Simulation summary

Task: estimate the DFT-LDA result for a nanosheet of orthorhombic AgBiOCl<sub>2</sub> (Cmcm) (1-layer slab).
Answer: hole eff. mass (directional harmonic avg.) 1.173 m_e

Task: estimate the DFT-LDA result for 3R-WS2 (R3m).
Answer: hole eff. mass (directional harmonic avg.) 0.576 m_e
Experimentally, WS2 (single layer, P63/mmc) has a hole mass of 0.4 m_e (monolayer, film, 110 K, ARPES).

Q: What does RPBE give for monoclinic silver aluminum indium telluride (Ag<sub>4</sub>Al<sub>3</sub>InTe<sub>8</sub>) (C2)?
A: The hole eff. mass (directional harmonic avg.) is 0.240 m_e.

Q: What does r²SCAN+rVV10 give for rhombohedral cadmium mercury zinc selenide (Cd<sub>3</sub>HgZn<sub>4</sub>Se<sub>8</sub>) (R3m)?
A: The hole eff. mass (directional harmonic avg.) is 0.205 m_e.